compound; space group; system; functional; remark; cell volume per atom [A^3/atom]; expt.
Al₂AsBi; P3m1, no. 156; -; DFT (r2SCAN); -; 27.2; -
PtFe2; P-3m1; -; EAM (force field); doubtful: it relaxed to a cell whose proportions differ from the given one's by over 8%; 12.3; -
potassium telluride; Fm3̄m, no. 225; at p = 2 GPa; DFT (PBE); -; 41.5; K2Te (Fm-3m) at ambient pressure: volume = 45.15 Å³/atom (diffraction)
barium aluminum tantalate; P4/mmm, no. 123; -; DFT (PBE); -; 13.3; -
TiSi2O6; C2; -; rigid-ion Morse (force field); -; 14.4; -
NbPtSiP; P4/nmm, no. 129; -; MACE-MPA-0 (machine-learned potential); -; 15.3; -
Ta₄N; Pm3̄m, no. 221; -; DFT (PBEsol); -; 15.4; -
RuSi2; Fm-3m; -; DFT (PBEsol); -; 14.9; -
Ti₈C₅; R3̄m, no. 166; -; DFT (PBE); -; 12.4; -
AgMnSi; F-43m; -; DFT (PBEsol); -; 17.3; -
TiNbO4; I-4m2; -; DFT (PBE); -; 12.6; -
Ga₂AlP₃; C222, no. 21; -; GFN1-xTB (tight binding); -; 22.1; -
ordered Si₀.₅Sn₀.₅; P3m1, no. 156; -; DFT (PBE); -; 28.0; -
ordered CaZr₀.₅Ti₀.₅O₃; I4/m, no. 87; -; DFT (PBEsol); -; 12.0; -
V₂W₃N₅; P6̄m2, no. 187; -; PET-OMat-S (machine-learned potential); -; 9.7; -
TiWN₂; P6̄m2, no. 187; -; DFT (PBEsol); -; 9.7; -